DFT results

DFT (PBE) run on Ga3PAs2 [Cm] finished: lattice constant a = 14.88 Å, b lattice parameter = 3.995 Å, c-axis length = 9.550 Å, ρ = 4.745 g/cm^3, average nearest-neighbour interatomic distance = 2.429 Å, lattice angle β of the conventional cell = 105.9 deg
DFT (PBEsol) run on Be2MgP2 [P-3m1, No. 164] finished: lattice constant a = 3.627 Å, c-axis length = 6.178 Å, ρ = 2.461 g/cm^3, average nearest-neighbour interatomic distance = 2.290 Å, average distance between P and its 4 nearest neighbours = 2.203 Å; vs observed: a = 3.65, c = 6.222 Å (Guinier X-ray powder diffraction)
DFT (PBE) run on scheelite SrWO4 [I41/a] finished: lattice constant a = 5.487 Å, c-axis length = 12.13 Å; vs observed: a = 5.411, c = 11.924 Å (tetragonal)
DFT (PBEsol) run on Ti3WC4 [R-3m, No. 166] finished: lattice constant a = 3.040 Å, c-axis length = 29.93 Å
DFT (PBE) run on GaAlAsSb [Pmm2] finished: lattice constant a = 4.230 Å, b lattice parameter = 4.238 Å, c-axis length = 5.980 Å
DFT (PBE) run on MoTiC2 [R-3m, No. 166] finished: lattice constant a = 3.056 Å, c-axis length = 15.13 Å
PBE+D3(BJ) run on WNbS3Se [Pmm2, No. 25] finished: lattice constant a = 3.266 Å, b lattice parameter = 12.12 Å, c-axis length = 5.655 Å
DFT (PBE) run on In6PSb5 [P-3m1, No. 164] finished: lattice constant a = 4.216 Å, c-axis length = 21.59 Å, ρ = 6.639 g/cm^3, average nearest-neighbour interatomic distance = 2.989 Å, shortest interatomic distance d_min = 2.835 Å